compound, symmetry, case, theory, remark, result, measured
Co4Al3Fe, Im-3m, -, GGA-PBE, -, calculated density 6.684 g/cm3; mean NN distance 2.468 angstrom; a-axis length 5.699 angstrom; mean bond length at the Fe site for 8-fold coordination 2.468 angstrom; mean bond length at the Al site for 8-fold coordination 2.468 angstrom, -
hexagonal LaCl3, P63/m, -, PET-OMAD-S (machine-learned potential), -, atomic volume 27.3 Å^3/atom, -
phenacite-type Ge3N4, -, -, GGA-PBEsol, -, theoretical largest energy gap near the Fermi level 1.816 eV; theoretical energy separation between the highest filled and lowest empty states 1.816 eV, -
NbAsI, Cm, -, GGA-PBE, -, a-axis length 19.54 angstrom; b lattice parameter 3.601 angstrom; lattice parameter c 6.604 angstrom; calculated density 6.320 g/cm3; mean NN distance 2.626 angstrom; lattice angle β of the conventional cell 90.16 degrees, -
SnSi2Ge3, Imm2, "(010)-oriented surface, 18.2 Å thick hydrogen-passivated film", PW91, -, IP 4.17 eV, -
D019 Fe3Sn, -, "Zn substituting for Sn (ZnSn), Zn doping level: 16.7%", GGA-PBE, -, DOS near EF (about ±0.4 eV) 0.686 states/eV per atom; degree of spin polarisation around EF -27.68 %; net spin magnetization integrated over the cell 42.17 Bohr magnetons; maximum local spin moment 2.421 Bohr magnetons, -
Li2CdMn3O8, R-3m, "neutral native Mn interstitial (Mn(i)), simulation box of 28 atoms", LDA+U, -, net spin magnetization integrated over the cell 25 Bohr magnetons; maximum local spin moment 4.700 Bohr magnetons, -
Zr2CN, P4/mmm, "(110)-oriented surface, 4.7 Å thick layer", GGA-PBE, -, mean NN distance 2.230 angstrom; extent of the slab's atomic coordinates along the surface normal 2.342 angstrom; closest atom–atom distance 2.200 angstrom, -
Ag2PdO2, Immm, "(010) surface, 4.6 Å film", GGA-PBE, -, surface energy 0.72 J/m^2, -
HfO2, Pca21, "Zr substituting for Hf (ZrHf), Zr doping level: 25%", GGA-PBE, -, a-axis length 5.281 angstrom; b lattice parameter 5.061 angstrom; lattice parameter c 5.092 angstrom; mean dopant-site bond length (CN = 7) 2.177 angstrom; change in cell volume per atom 0.790 %, -
ordered Hf0.5Zr0.5O2, P21, "(001)-oriented surface, 10.6 Å thick layer", PET-OMat-S+D3(BJ) (machine-learned potential), -, surface energy 2.46 J/m^2, -
fluorite-type LaH2, Fm-3m, "(111) surface, 9.7 Å film", GGA-PBEsol, -, surface energy 0.70 J/m^2, -
ordered GaSe0.75S0.25, Cm, "atomically thin sheet, layer count 1", rVV10, -, theoretical energy band gap 1.72 eV, -
EuAl4, I4/mmm, -, GGA-PBE, -, ΔHf -0.30 eV/atom, -
Nb2O5, Pmmn, "(010)-oriented surface, 12.9 Å thick layer", r²SCAN, -, IP 6.09 eV, Nb2O5 (phase not stated): ionisation energy = 7.79 eV
CuGaSTe, R3m, "(11-20)-oriented surface, 7.9 Å thick layer", GGA-PBEsol, -, surface energy 0.32 J/m^2, -
In2NSb, R3m, -, GGA-PBEsol, -, ΔHf 0.28 eV/atom, -
sulvanite-type Cu3TaS4, P-43m, -, GGA-PBEsol, -, theoretical largest energy gap near the Fermi level 1.875 eV; theoretical energy separation between the highest filled and lowest empty states 1.875 eV, "band gap = 2.83 eV (powder, optical spectroscopy)"
Fe2CoMn, P4/mmm, "(110)-oriented surface, 5.9 Å thick layer", r²SCAN, -, DOS near EF (about ±0.2 eV) 0.754 states/eV per atom; degree of spin polarisation around EF -43.21 %; maximum local spin moment 3.619 Bohr magnetons, -
MnP-type PtGe, Pnma, -, GGA-PBEsol, -, DOS near EF (about ±0.4 eV) 0.270 states/eV per atom, -
1T-TiSe2, P-3m1, -, r2SCAN+D3(BJ), -, DOS near EF (about ±0.2 eV) 0.222 states/eV per atom; mean Fermi velocity ⟨vF⟩ 3.231 10⁵ m/s, -
Re2SiGe, P21, "(100) surface, 9.6 Å film", PBEsol+SOC, -, DOS near EF (about ±0.2 eV) 0.683 states/eV per atom, -
AlB2N3, P3m1, -, GGA-PBEsol, -, ΔHf -1.09 eV/atom, -
SnBiSbTe4, C2/m, "sheet, 2 layers", LDA, -, theoretical smallest direct gap 0.384 eV, -
AlGa3P4, P-43m, -, GFN1-xTB (tight binding), -, Hill-averaged shear modulus GH 38.13 GPa; Hill Young's modulus EH 96.71 GPa; ω_max(Γ) of the simulation cell 361.9 1/cm; mixing energy relative to GaP and AlP in the F-43m structure -34.49 meV/atom; Voigt-Reuss-Hill Poisson ratio ν_VRH 0.268; HV (empirical estimate) 5.757 GPa, -
InGaNAs, P3m1, "(11-20) surface, 5.7 Å film", PET-MAD-S 1.6 (machine-learned potential), -, surface energy 0.71 J/m^2, -
MgSn3O4, Pmm2, "sheet, 1 layer", HSE06@PBE, doubtful, electron affinity χ 2.51 eV, -
In2Ga3AlSbAs5, Cm, -, GGA-PBEsol, -, mixing energy relative to In2Ga3AlAs6 and In2Ga3AlSb6 in the Cm structure 26.17 meV/atom, -
ordered MgGe0.5Si0.5N2, Pc, "neutral N vacancy (VN) (site 4 of 4), simulation box of 32 atoms", mBJ, -, theoretical largest energy gap near the Fermi level 1.818 eV; theoretical energy separation between the highest filled and lowest empty states 1.400 eV, -
ordered Ga0.5Al0.5N, -, "thin (110)-oriented layer, ~8 Å slab cut parallel to the {100} planes of the cubic parent structure", GGA-PBEsol, -, a-axis length 4.138 angstrom; b lattice parameter 4.142 angstrom; mean NN distance 2.042 angstrom; thickness excluding van der Waals radii 6.352 angstrom, -
YScInGaN4, P2/m, -, GW (G₀W₀@PBE), -, theoretical energy band gap 2.58 eV, -
rock salt ZrN, Fm-3m, "B substituting for N (BN), B doping level: 6.25%", GGA-PBEsol, -, DOS near EF (about ±0.4 eV) 0.316 states/eV per atom, -